Simulation summary

* cubic AlN [F4̄3m], under biaxial strain of +1.6% in the (001) plane: GW (G₀W₀@PBE) computed bandgap energy 4.4 eV; vs experiment: unstrained AlN (zinc blende, F-43m): band gap = 5.34 eV (indirect)
* trigonal Rh₃Si₂ [P3̄m1]: PBEsol D(E) averaged from about 0.2 eV below to about 0.2 eV above EF 0.244 states/eV per atom
* rhombohedral Zn₂PbGeO₆ [R3]: SevenNet-l3i5 (machine-learned potential) E_form -1.3 eV atom⁻¹
* trigonal Ga₄Al₂N₅P [P3m1]: PET-OMAD-S (machine-learned potential) minimum optical phonon frequency ω_min at the Γ point (imaginary modes negative) 62.98 1/cm
* orthorhombic Ga₆NP₅ [C222]: GFN1-xTB (tight binding) bulk modulus B0 71 GPa
* Si5CGe4 [R3m], -1% uniaxial strain along [0001]: r2SCAN computed bandgap energy 0.0 eV
* monoclinic Cs₄LiAgV₂O₈ [Cm], +1.5% [100] uniaxial strain: PBEsol average volume per atom 19 Å3/atom
* rhombohedral Al₂PAs [R3m], (0001) in-plane biaxial strain of +1.5%, no out-of-plane cell relaxation: GFN1-xTB (tight binding) energy difference ΔE with respect to the unstrained lattice 4.832 meV atom⁻¹, avg. in-plane stress (+ = tension) 2.319 GPa
* orthorhombic InSbSeTe₂ [Imm2], constrained to the BiSbSeTe₂ lattice: PBE D(E) averaged from about 0.2 eV below to about 0.2 eV above EF 0.545 states/eV per atom
* trigonal SnSi₂ [P3̄m1], constrained to the GeSi₂ lattice: PBEsol bulk modulus B0 130 GPa
* rhombohedral TiGe [R3̄m]: r2SCAN D(E) averaged from about 0.2 eV below to about 0.2 eV above EF 0.837 states/eV per atom
* AuSbO2 [P4mm]: PBE crystallographic density Dx 9.397 g/cm³, average nearest-neighbour interatomic distance 2.197 Å, cell parameter a 3.762 Å, c lattice constant 4.380 Å, average distance from the Sb site to its 4 nearest neighbors 2.125 Å
* rhombohedral Ga₅P₂As₃ [R3m]: PBE electron band mass 0.04 m_e
* orthorhombic WMo₃S₈ [Pmm2]: LDA computed bandgap energy 0.7 eV
* orthorhombic Mo₂CrN₃ [Cmc2₁]: PBEsol average volume per atom 9 Å3/atom
* monoclinic Pb₆SeTe₅ [C2/m], under biaxial strain of +1.2% in the (100) plane: PBEsol computed Eg^dir 0.700 eV
* CuPt-ordered InGaSb₂: r2SCAN (remark: without LO-TO splitting) ω_max(Γ) 209 1/cm
* rhombohedral Sb₂Te₃ [R3̄m], under an applied pressure of 1.5 GPa: PBE0 computed bandgap energy 0.0 eV; vs experiment: Sb2Te3 (R-3m) at ambient pressure: band gap = 0.28 eV
* trigonal Ga₅AlP₆ [P3m1], strained +4.5% in shear between [0001] and [11̄00]: PBEsol energy difference ΔE with respect to the unstrained lattice 5.694 meV atom⁻¹, shear stress 1.987 GPa
* tetragonal Rb₂CaH₂Cl₂ [P4/mmm]: WC (remark: doubtful) directionally averaged hole effective mass (harmonic mean) 1.943 m_e
* trigonal ScInAlN₃ [P3m1]: AM05 (remark: doubtful) directionally averaged hole effective mass (harmonic mean) 0.702 m_e
* rock-salt TiN [Fm3̄m]: PBE transverse acoustic velocity vT in polycrystalline form 5.878 km s⁻¹, Debye characteristic temperature from elastic data 912.0 K; vs experiment: transverse speed of sound = 5.72 km/s (Brillouin scattering), Debye temperature = 636 K (B1, calorimetric, computed per mole of metal atoms, not per mole of all atoms, low-temperature specific heat)
* rhombohedral Zr₄MoN₅ [R3̄m]: MACE-MPA-0 (machine-learned potential) minimum optical phonon frequency ω_min at the Γ point (imaginary modes negative) 40.51 1/cm
* trigonal Te [P3₁21]: PBEsol GH 23.51 GPa, modulus of elasticity (Hill average) 58.08 GPa, stiffness matrix element C11 53.87 GPa, stiffness matrix element C12 13.10 GPa, stiffness matrix element C13 33.76 GPa, stiffness matrix element C33 88.38 GPa; vs experiment: shear modulus = 15.7 GPa (291 K), Young's modulus = 43 GPa (trigonal), C11 = 33 GPa (single crystal), C12 = 9 GPa (single crystal, 293 K, ultrasonic), C13 = 25 GPa (single crystal, 295 K, sound velocity), C33 = 70.8 GPa (trigonal, single crystal, 298 K)